formula	symmetry	system	method	remark	result	expt.
TlAg₂O₄	I4₁/a, #88	-	PBEsol	doubtful: the average over energy may be far from the value at the Fermi level itself, and can even change the other way	density of states within about 0.4 eV of the Fermi energy 0.474 states/eV per atom	-
CuCr5Se8	F-43m	-	M06-SX	-	calculated band gap 0.00 eV	-
AgPdHf	I4mm, #107	-	vdW-DF2	-	density of states within about 0.2 eV of the Fermi energy 0.462 states/eV per atom; Fermi velocity averaged over the Fermi surface 4.769 10⁵ m/s	-
hcp Pd	P63/mmc	-	BLYP	-	density of states within about 0.2 eV of the Fermi energy 2.649 states/eV per atom; Fermi velocity averaged over the Fermi surface 2.201 10⁵ m/s	-
TaAg₃SeTe₃	R3m, #160	-	revM11	-	calculated band gap 4.45 eV	-
NiTa₂As	P2₁/m, #11	+1% biaxial strain in the (100) plane	MACE-MPA-0 (machine-learned potential)	-	cell volume per atom 15.4 Å³/atom	-
Ag₇Ge	Fm3̄m, #225	-	GFN1-xTB (tight binding)	-	cell volume per atom 18.7 Å³/atom	-
ordered TaW₀.₅Mo₀.₅N₂	P3m1, #156	at 8 GPa	r²SCAN	-	volume change -2.105 %	-
PdTe₂Br₆	P1̄, #2	-	MS-B86bl	-	electron band mass 0.85 m_e	-
WFeO₄Cl	Pmmn, #59	spins up-up-down-down	LDA	-	max. atomic spin moment ms 3.857 μ_B; energy difference E − E(ferromagnetic start) -29.96 meV per Fe atom	-
InFeB2O6	R-3	spins up-up-down	PBEsol	-	magnetic moment 0.17 μB per atom	-
BaAs₂O₆	C2/c, #15	-	r²SCAN	doubtful	mh* (harmonic average over directions) 2.043 m_e	-
Ti4CrCu3	P4/mmm	-	PET-OMat-S (machine-learned potential)	-	cell volume per atom 14.4 Å³/atom	-
Cu₂BaGeS₄	I4̄2m, #121	-	HSE06	-	calculated direct gap Eg,dir 2.071 eV; optical transition energy (median) 6.965 eV	Cu2BaGeS4 (P3121): band gap 2.49 eV (UV-vis diffuse reflectance)
In₂FeS₄	I4̄, #82	-	optB86b-vdW	-	density of states within about 0.2 eV of the Fermi energy 0.532 states/eV per atom; spin polarization around the Fermi energy -99.99 %; max. atomic spin moment ms 3.174 μ_B	-
NiMnSc₂	P4/mmm, #123	-	PET-OMat-S (machine-learned potential)	-	c44 52.44 GPa; ν_VRH 0.276; speed of sound (longitudinal, polycrystalline) 5.084 km s⁻¹; polycrystalline transverse sound velocity 2.828 km s⁻¹; Debye temperature ΘD from the average sound velocity 368.6 K	-
In₂Ru₃B₂	Cmmm, #65	-	r²SCAN	-	calculated band gap 0.00 eV	-
Cu₈V	I4/mmm, #139	-	rSCAN	doubtful: it includes the strain energy of another functional's geometry	formation energy per atom 0.09 eV atom⁻¹	-
UAs₂	P4/nmm, #129	-	PBEsol	-	bulk modulus B0 114 GPa	bulk modulus 101 GPa
C₂H₈N₄O₃	P2₁/c, #14	at 0.5 GPa	rVV10	-	cell volume per atom 8.3 Å³/atom	C2H8N4O3 (P21/c) at ambient pressure: volume 8.65 Å³/atom (293 K, diffraction)
TiWSi4	P4/nmm	-	PBEsol	-	formation energy per atom -0.48 eV atom⁻¹	-
C₁₄H₁₂N₂O₄	P1̄, #2	+1.6% biaxial strain in the (001) plane	PET-OMAD-S+D3(BJ) (machine-learned potential)	-	strain energy per atom 0.191 meV/atom; average in-plane stress (tensile positive) 0.168 GPa	-
Ni5Al7	Amm2	-	HSE12	-	density of states within about 0.4 eV of the Fermi energy 0.290 states/eV per atom	-
AgLiIn2Te4	I-4	-	PET-OMat-S+D3(BJ) (machine-learned potential)	-	bulk modulus B0 33 GPa	-